Calculated properties

Calculations on KCoNiIn9 in P-6m2 (+1.2% biaxial strain in the (10-10) plane) with DFT (PBE) yield an atomic volume of 25 Å³ per atom. When unstrained SnSe (Fm-3m) is measured, the volume is 27.27 Å³/atom (diffraction). With rev-vdW-DF2, we obtain for β-SnSe in Cmcm (+2% biaxial strain in the (010) plane) an atomic volume of 28 Å³ per atom. With DFT (PBEsol), we obtain for La2Mn2O3Se2 in I4/mmm an atomic volume of 17 Å³ per atom. With r2SCAN meta-GGA, we obtain for Ti3VSi2Ge2 in Pmmm (-1.6% (001) biaxial strain) an atomic volume of 15 Å³ per atom. With MACE-MPA-0 (machine-learned potential), we obtain for WNbCSi in R3m an atomic volume of 13 Å³ per atom. Calculations on Cd4Zn3SeTe6 in R3m with PET-MAD-S 1.6 (machine-learned potential) yield an atomic volume of 31 Å³ per atom. In the lab, YP (Fm-3m) shows a volume of 22.69 Å³/atom (diffraction). Calculations on rock-salt YP in Fm-3m with PET-OMAD-S (machine-learned potential) yield an atomic volume of 22 Å³ per atom. Calculations on K2Na3Ag3Se4 in Cm with MACE-MPA-0 (machine-learned potential) yield an atomic volume of 29 Å³ per atom. Calculations on LuNbO4 in P2/c with r2SCAN meta-GGA yield an atomic volume of 12 Å³ per atom. Calculations on Li3VF7 in R3m with PBE+U yield an atomic volume of 13 Å³ per atom. With PET-OMat-S (machine-learned potential), we obtain for Si3As4 in P-43m an atomic volume of 22 Å³ per atom. With DFT (PBEsol), we obtain for ordered Ta0.75Nb0.25C in Pm-3m an atomic volume of 11 Å³ per atom. Calculations on ordered Ga0.75Al0.25N in Pm with PBE+D3 yield an atomic volume of 11 Å³ per atom. Calculations on ordered Ge0.125Si0.875C in P3m1 with DFT (PBE) yield an atomic volume of 11 Å³ per atom. With DFT (PBEsol), we obtain for HfTi3Si2Ge2 in Pm an atomic volume of 16 Å³ per atom. With r2SCAN meta-GGA, we obtain for MoGeSi in Fdd2 an atomic volume of 14 Å³ per atom. With DFT (PBE), we obtain for Zn3Ge2 in P4/mbm an atomic volume of 18 Å³ per atom. With DFT (PBE), we obtain for HfTa2TiO8 in Cmmm an atomic volume of 12 Å³ per atom. Calculations on InCuO in C2/c with DFT (PBEsol) yield an atomic volume of 18 Å³ per atom. In experiments on W2CoB2 (Immm) at ambient pressure, the volume is 10.26 Å³/atom (diffraction). Calculations on W2CoB2 in Immm (external pressure of 2 GPa) with PET-MAD-S 1.6 (machine-learned potential) yield an atomic volume of 10 Å³ per atom. Calculations on TaSiCSn in P3m1 with CHGNet 0.3.0 (machine-learned potential) yield an atomic volume of 17 Å³ per atom. Calculations on Ta2MoHg in Fm-3m with PET-OMat-S (machine-learned potential) yield an atomic volume of 18 Å³ per atom. Calculations on Pb2TiTaO6 in P4/mmm with DFT (PBE) yield an atomic volume of 13 Å³ per atom. Calculations on FeCoB2 in P2_1/m (+0.8% (001) biaxial strain) with PET-OMat-S (machine-learned potential) yield an atomic volume of 8 Å³ per atom.